Simulation summary

| formula | space group | case | theory | calculated energy band gap [eV] | measured |
|---|---|---|---|---|---|
| Cs2SnBr4I2 | I4/mmm | (101) face, 12.8 Å film | DFT (r2SCAN) | 1.41 | Cs2SnBr4I2 (alloy, Fm-3m): band gap 1.63 eV (film, from diffuse reflectance spectra) |